Simulation summary

DFT (PBEsol) gives monoclinic Pt$_{7}$NiGe$_{3}$Si$_{5}$ [Pm] (+1.2% (001) biaxial strain) a computed band gap of 0.00 eV.

GFN1-xTB (tight binding) predicts that 2H-silicon carbide (uniaxially strained by -0.75% along [11-20]) has an electron effective mass m* of 0.55 m0. Experiment gives unstrained SiC (alpha, wurtzite, P63mc) an electron mass of 0.6 m_e (300 K).

PBE+D3(BJ) predicts that AuO2 [Cmcm] has a cell parameter a of 3.042 angstrom, a unit cell dimension b of 10.73 angstrom, a c-axis length of 5.118 angstrom, a mass per unit volume of 9.107 g cm⁻³, an avg. NN distance r$_{NN}$ of 1.985 angstrom and a min. O–1NN distance of 1.984 angstrom.

DFT (PBE) predicts that trigonal C$_{3}$Ge$_{2}$Si [P3m1] has an enthalpy of formation of 0.17 eV per atom.

r2SCAN0 gives orthorhombic potassium scandium hafnium oxide (KScHf$_{2}$O$_{6}$) [Amm2] a computed band gap of 6.27 eV.

DFT (PBE) predicts that beta-strontium disilicide (-1.5% (110) biaxial strain) has a cell parameter a of 4.450 angstrom, a c-axis length of 13.62 angstrom, a mass per unit volume of 3.541 g cm⁻³, an avg. NN distance r$_{NN}$ of 2.599 angstrom, a min. Si–1NN distance of 2.318 angstrom and a longest Si–neighbour distance in the first coordination sphere of 2.477 angstrom. In experiments on SrSi2 (α-ThSi2 type, I41/amd), the density is 3.51 g/cm³ (high-pressure high-temperature synthesised form, X-ray diffraction). In experiments on unstrained SrSi2 (I41/amd), a = 4.429, c = 13.842 Å (diffraction).

DFT-LDA predicts that AuScO2 [P4/mmm] has an atomic volume of 13.2 Å^3/atom.

r2SCAN meta-GGA gives fcc Ir [Fm-3m] a density of states within about 0.2 eV of the Fermi energy of 0.882 states/eV per atom and a mean Fermi speed of 8.175 10⁵ m/s.

DFT (PBE) predicts that cubic perovskite lead hafnate has an enthalpy of formation of -2.60 eV per atom.

DFT (PBE) predicts that orthorhombic hafnium titanium vanadium sulfide (HfTi$_{2}$VS$_{8}$) [Pmmm] has a net magnetic moment μ of 0.08 μ_B/atom.

PET-MAD-S 1.6 (machine-learned potential) predicts that orthorhombic hafnium titanate (HfTiO$_{4}$) [Pmmm] (-2% (001) biaxial strain) has an atomic volume of 11.2 Å^3/atom.

DFT (PBE) predicts that AlB3N4 [Pmm2] (remark: doubtful: it includes the strain energy of another functional's geometry) has an enthalpy of formation of -0.99 eV per atom.

DFT (PBEsol) predicts that trigonal Sn$_{2}$GeTe$_{3}$ [P-3m1] (+2% (11-20) biaxial strain) has an average in-plane stress (tensile positive) of 1.872 GPa.

DFT (PBE) predicts that rhombohedral SiSn [R3m] (-0.5% (0001) biaxial strain) has an atomic volume of 28.0 Å^3/atom.

DFT (PBE) gives Ag6AlSb [Pmm2] (-1% uniaxial strain along [010]) a longest Al–neighbour distance in the first coordination sphere of 3.021 angstrom and an average Poisson strain of 0.390 %.

DFT-LDA predicts that orthorhombic magnesium cadmium tungsten selenide (Mg$_{2}$CdWSe$_{6}$) [Imm2] has a wavenumber of the lowest-lying optical phonon at the Brillouin zone centre (negative if imaginary) of 15.71 1/cm.

DFT (PBEsol) gives Ag2CuIn [P4/mmm] (at 16 GPa) an atomic volume of 14.8 Å^3/atom.

DFT (PBEsol) gives diamond cubic silicon [Fd-3m] a compression modulus of 94 GPa. When it is measured, the bulk modulus is 99 GPa (experimental reference value).

DFT (PBEsol) gives cubic nickel gold antimonide (Ni$_{2}$AuSb) [Fm-3m] an atomic volume of 14.5 Å^3/atom.

PET-OMAD-S (machine-learned potential) gives trigonal cadmium mercury sulfide (CdHgS$_{2}$) [P3m1] ((10-10) in-plane biaxial strain of -3.6%, no out-of-plane cell relaxation) an E$_{strain}$ of 28.06 meV atom⁻¹ and an average in-plane stress (tensile positive) of -5.365 GPa.

r2SCAN meta-GGA gives an atomically thin sheet of ScGeGaTe$_{4}$ a density of states within about 0.2 eV of the Fermi energy of 0.308 states/eV per atom.

PET-OMAD-S (machine-learned potential) gives monoclinic Sn$_{2}$Ge$_{3}$Se$_{5}$ [C2/m] (-2% (001) biaxial strain) an atomic volume of 22.9 Å^3/atom.

DFT (PBEsol) gives tetragonal barium strontium zirconium oxide (BaSrZr$_{2}$O$_{6}$) [P4/mmm] a mass per unit volume of 5.798 g cm⁻³, an avg. NN distance r$_{NN}$ of 2.244 angstrom, a cell parameter a of 4.162 angstrom, a c-axis length of 8.323 angstrom and a smallest separation between any zirconium atom and another atom of 2.054 angstrom.

r2SCAN+rVV10 gives trigonal Si$_{6}$C$_{5}$Ge [P3m1] (remark: doubtful: it includes the strain energy of another functional's geometry) an enthalpy of formation of -0.10 eV per atom.

DFT (PBE) predicts that monoclinic copper platinum iron oxide (CuPt$_{2}$FeO$_{4}$) [C2/m] (+3% (010) biaxial strain) has a computed band gap of 0.00 eV.

DFT (PBE) gives Pb2TiHfO6 [P4/mmm] a computed min. direct gap of 1.688 eV.

DFT-LDA predicts that Cr2Te3 [R-3] (+1.2% uniaxial strain along [0001]) has an atomic volume of 21.9 Å^3/atom. In the lab, unstrained Cr2Te3 (P-31c) shows a volume of 24.27 Å³/atom (diffraction).

PET-MAD-S 1.6 (machine-learned potential) predicts that rhombohedral tantalum niobium carbide (TaNb$_{6}$C$_{7}$) [R-3m] ([11-20] axis strained by +3%, remaining dimensions unchanged) has an E$_{strain}$ of 11.77 meV atom⁻¹ and a stress along the uniaxial loading direction (positive for tension) of 11.41 GPa.

Stillinger-Weber (force field) gives 6H-zinc sulphide an atomic volume of 19.7 Å^3/atom. In experiments on ZnS (4-layer polytype, P63mc), the volume is 19.81 Å³/atom (diffraction).

DFT-LDA predicts that trigonal niobium tungsten rhenium sulfide (Nb$_{2}$WReS$_{8}$) [P3m1] has a density of states within about 0.4 eV of the Fermi energy of 0.525 states/eV per atom and a maximum local spin moment of 0.032 μ_B.

DFT-LDA gives rhombohedral magnesium mercury selenide (MgHgSe$_{2}$) [R3m] (+1% (10-10) biaxial strain) (remark: doubtful: the gap is so narrow that the bands may be crossed or inverted) a computed band gap of 0.13 eV.

DFT (PBE) predicts that orthorhombic potassium sodium chloride (K$_{3}$Na$_{2}$Cl$_{5}$) [Immm] ([010] axis strained by +1%, remaining dimensions unchanged) has a computed min. direct gap of 4.928 eV.